Sr3Sc2Cr2As2O5 (I4/mmm, #139)
functional: PBEsol
atomic volume: 15.9 Å^3/atom

Ba2SnGeO6 (P4/mmm, #123), (001) in-plane biaxial strain of -1.2%
functional: MACE-MPA-0 (machine-learned potential)
atomic volume: 13.4 Å^3/atom

NaAgI6 (P-1, #2), (001) in-plane biaxial strain of +0.75%
functional: PBEsol
atomic volume: 41.0 Å^3/atom

SnZrO3 (P4mm), +1% uniaxial strain along [110]
functional: PBEsol
atomic volume: 14.2 Å^3/atom

Pb2Ca2Sb2Se (I4/mmm, #139)
functional: r2SCAN
atomic volume: 34.1 Å^3/atom

SrAg4Ge3 (P4/mmm, #123)
functional: PBEsol
atomic volume: 20.1 Å^3/atom

Ti2Fe2Ir2SnAl (P-4m2, #115), -1% uniaxial strain parallel to [110]
functional: PBEsol
atomic volume: 13.8 Å^3/atom

Pb3Zn2S5 (I4/mmm)
functional: LDA
atomic volume: 21.4 Å^3/atom

PbHgTe2 (P4/mmm, #123)
functional: r2SCAN
atomic volume: 31.5 Å^3/atom

ordered Ta3Ga0.5Al0.5 (P-6m2, #187)
functional: PBEsol
atomic volume: 17.1 Å^3/atom

C4Cl6Ge2O4Ru (P21/c, #14), 4 GPa
functional: rVV10
atomic volume: 18.0 Å^3/atom
experimental value: C4Cl6Ge2O4Ru (P21/c) at ambient pressure: volume 22.58 Å³/atom (diffraction)

AlB2N2As (Imm2, #44)
functional: PBEsol
atomic volume: 9.9 Å^3/atom

KMnVF6 (P312, #149)
functional: PBEsol
atomic volume: 16.0 Å^3/atom

CaMg2AsSb (P3m1)
functional: PET-OMat-S (machine-learned potential)
atomic volume: 26.3 Å^3/atom

Al4CO4 (Cmc21, #36)
functional: PET-OMat-S (machine-learned potential)
atomic volume: 12.7 Å^3/atom
experimental value: volume 12.46 Å³/atom (diffraction)

Pb3Cd2S5 (R3m, #160)
functional: r²SCAN+rVV10
atomic volume: 26.5 Å^3/atom

Ti2Se (P63/mmc, #194)
functional: PBEsol
atomic volume: 16.9 Å^3/atom
experimental value: Ti2Se (Pnnm): volume 16.46 Å³/atom (diffraction)

C11H15CuCl2N2O2 (P1)
functional: PET-MAD-S 1.6+D3(BJ) (machine-learned potential)
atomic volume: 9.6 Å^3/atom

Cs2AuH5 (I4mm, #107)
functional: HSE06
atomic volume: 23.6 Å^3/atom

Ba2SrTi3O9 (Amm2, #38), (010) in-plane biaxial strain of -1.5%
functional: PBEsol
atomic volume: 12.2 Å^3/atom

Sn2WMoS8 (P3m1, #156)
functional: rev-vdW-DF2
atomic volume: 20.1 Å^3/atom

ZrRh6Al (P4/mmm, #123), (001) in-plane biaxial strain of -2%
functional: SevenNet-0 (machine-learned potential)
atomic volume: 14.8 Å^3/atom

MnPt3Ni12 (P4/mmm, #123)
functional: PBEsol
atomic volume: 11.5 Å^3/atom

Pb2CoPO6 (Fm-3m, #225)
functional: MACE-MPA-0 (machine-learned potential)
atomic volume: 11.5 Å^3/atom

Ta5Pd (P4/mmm, #123)
functional: EAM (force field)
atomic volume: 17.9 Å^3/atom

BiTe (F-43m, #216)
functional: GFN1-xTB (tight binding)
atomic volume: 45.5 Å^3/atom
experimental value: BiTe (P-3m1): volume 33.94 Å³/atom (diffraction)

TiCo2NiAl2 (Amm2, #38)
functional: r2SCAN
atomic volume: 12.0 Å^3/atom

MnWCr4 (Pmma, #51)
functional: PET-OMat-S (machine-learned potential)
atomic volume: 12.7 Å^3/atom

Mg3ZnPb2S4Se2 (P1, #1)
functional: PET-OMAD-S (machine-learned potential)
atomic volume: 25.9 Å^3/atom

ZrTaGeSn (P3m1)
functional: r2SCAN
atomic volume: 21.1 Å^3/atom

RhSbS (Pmn21), +1.5% uniaxial strain along [100]
functional: r2SCAN
atomic volume: 19.4 Å^3/atom

RuCo3Si8 (Cmmm), at 8 GPa
functional: PBEsol
atomic volume: 12.6 Å^3/atom